With DFT-PBEsol, we obtain for Cd substituting for Zn in tetragonal TiZnIn₂ (P4/mmm, #123) (substituted fraction x = 1/8) a substitution energy of 0.20 eV.

With DFT (LDA), we obtain for a neutral In vacancy (site 3 of 3) in triclinic In₃Ga₄AsSb₆ (P1, #1) (pure-element reservoirs, 28-atom supercell) (remark: doubtful: it includes the strain energy of another functional's geometry) a formation energy of 2.37 eV.

With PET-OMAD-S (machine-learned potential), we obtain for Bi substituting for V in B-V2O5 (C2/c) (1 in 8) a substitution energy of 5.90 eV.

Calculations on a neutral Pd vacancy in tetragonal SrPd₂ZnGa (I-4m2, #119) (supercell size: 25 atoms) with DFT-PBEsol yield a density of states within about 0.4 eV of the Fermi level of 0.450 states/eV per atom.

Calculations on tetragonal NdCoSi₃ (I4mm, #107) with DFT-PBEsol yield a volume of 15.6 Å³ per atom.

With HISS+SOC, we obtain for the (010) surface plane of orthorhombic CuGe₂As₃ (Imm2, #44) (film thickness 5.9 Å) a calculated band gap of 0.00 eV.

Calculations on the (10-10) surface of Cu4Al (P-3m1) (9.1 Å film) with hybrid DFT (HSE06) yield a density of states within about 0.2 eV of the Fermi level of 0.255 states/eV per atom.

With DFT-PBEsol, we obtain for NbV2W9 (Immm) a density of states within about 0.4 eV of the Fermi level of 0.447 states/eV per atom, a shear modulus (Hill average) of 129.9 GPa, a Young's modulus (Hill average) of 339.4 GPa, a Poisson's ratio (Hill average) of 0.306, a longitudinal speed of sound in a polycrystal of 5.280 km/s and a transverse speed of sound in a polycrystal of 2.792 km/s.

With PET-OMAD-S (machine-learned potential), we obtain for Cd substituting for In (6-fold site) in rhombohedral In₃Bi₃S₈ (R-3m, #166) (substituted fraction x = 1/6) a substitution energy of -0.19 eV.

Calculations on the neutral C interstitial in tetragonal Sr₂Ti₂O₅ (P4/mmm, #123) (pure-element reservoirs, 36-atom supercell) with BEEF-vdW (remark: doubtful: it includes the strain energy of another functional's geometry) yield a formation energy of 1.23 eV.

Calculations on the (100) surface plane of monoclinic Ba₂HgPSb (P2₁/m, #11) (film thickness 7.6 Å) with TASK yield an electron affinity of 1.53 eV.

Calculations on a two-dimensional structure of trigonal lead iodide (P3m1, #156) (number of layers: 4) with hybrid DFT (HSE06) yield an ionization potential of 6.68 eV.

With DFT-PBEsol, we obtain for monoclinic NiFe (P2/m, #10) a volume of 10.8 Å³ per atom. In the lab, NiFe (P4/mmm) shows a volume of 11.49 Å³/atom (diffraction).

Calculations on a neutral Ba vacancy in tetragonal Ba₂Ag₃In₄Ga (P-4m2, #115) (pure-element reservoirs, 30-atom supercell) with hybrid DFT (HSE06) (remark: doubtful: it includes the strain energy of another functional's geometry) yield a formation energy of 3.18 eV.

Calculations on Pb substituting for In in trigonal InGa₂AlP₄ (P3m1, #156) (substituted fraction x = 1/4) with PET-OMat-S (machine-learned potential) yield a substitution energy of 1.36 eV.

With mBJ, we obtain for tetragonal AgLiCdSiS₄ (I-4, #82) a median energy of the optical transitions of 7.633 eV.

With DFT-PBEsol, we obtain for tetragonal Sr₂MgGa₇ (P-4m2, #115) (remark: doubtful: it relaxed to a cell whose proportions differ from the given one's by over 8%) a density of states within about 0.4 eV of the Fermi level of 0.268 states/eV per atom.

Calculations on trigonal Na₉TaV₂Te₁₂ (P3m1, #156) with PET-MAD-S 1.6 (machine-learned potential) yield a bulk modulus of 22 GPa.

Calculations on Al substituting for Ni in tetragonal NbNi₂Si₂ (I4/mmm, #139) (substituted fraction x = 1/10) with DFT (LDA) (remark: doubtful: it includes the strain energy of another functional's geometry) yield a substitution energy of 1.08 eV.

With hybrid DFT (HSE06), we obtain for the (010) surface plane of monoclinic Hf₂CoAu (P2₁/m, #11) (film thickness 4.2 Å) a density of states within about 0.2 eV of the Fermi level of 0.730 states/eV per atom.

With DFT (r2SCAN), we obtain for neutral antisite Pd on the Hf sublattice in hexagonal HfTaPd₆ (P6₃/mmc, #194) (supercell size: 32 atoms) a density of states within about 0.4 eV of the Fermi level of 0.365 states/eV per atom.

Calculations on orthorhombic In₂SnO₅ (Cmcm, #63) with DFT (r2SCAN) yield a lattice constant a of 4.019 Å, a lattice constant b of 10.73 Å and a lattice constant c of 10.50 Å.

With DFT-PBEsol, we obtain for Sc5Ga2N7 (C2/m) (remark: without LO-TO splitting) a highest zone-center phonon frequency of 628 cm⁻¹.

Calculations on the (11-20) surface of Lu2O2Se (P-3m1) (3.7 Å film) with HSE12 yield a calculated smallest direct gap of 3.472 eV.

Calculations on a film with its surfaces parallel to the (100) planes of Y₂Zn₂Al (approximately 10 Å thick, indexed in the ordered unit cell, with La on the outermost Y sites) with HSE12s yield a density of states within about 0.2 eV of the Fermi level of 0.862 states/eV per atom.

Calculations on Au substituting for Ru (next to 7 Al, 6 Ru and 1 Ta) in monoclinic TaRu₆Al₅ (C2/m, #12) (substituted fraction x = 1/18) with r²SCAN+rVV10 (remark: doubtful: it includes the strain energy of another functional's geometry) yield a substitution energy of -0.04 eV.

With DFT-PBEsol, we obtain for the (100) surface of Fe7Ir (I4/mmm) (6.0 Å film) (remark: doubtful) a spin polarisation near the Fermi level of -12.42 %.

With DFT-PBEsol, we obtain for a neutral La interstitial in tetragonal La₈SiSb₅ (I-4, #82) (supercell size: 28 atoms) a density of states within about 0.4 eV of the Fermi level of 0.854 states/eV per atom.

Calculations on a neutral Nb vacancy (next to 4 As and 2 P) in Ta3Nb5As3P5 (Cm) (32-atom cell) with HISS yield a density of states within about 0.4 eV of the Fermi level of 0.282 states/eV per atom.

With r²SCAN+SOC, we obtain for the neutral H interstitial in rhombohedral Sc₄Pt₃Ag (R-3m, #166) (pure-element reservoirs, 32-atom supercell) (remark: doubtful: it includes the strain energy of another functional's geometry) a formation energy of -0.03 eV.

Calculations on the (100) surface plane of tetragonal CrCo₃ (I4/mmm, #139) (film thickness 5.2 Å) with DFT-PBEsol (remark: doubtful) yield a work function of 4.91 eV.

With AM05, we obtain for the (110) surface plane of orthorhombic MgZn₂Te₃ (C222₁, #20) (film thickness 17.7 Å) (remark: doubtful: it includes the strain energy of another functional's geometry) a surface energy of 0.40 J/m².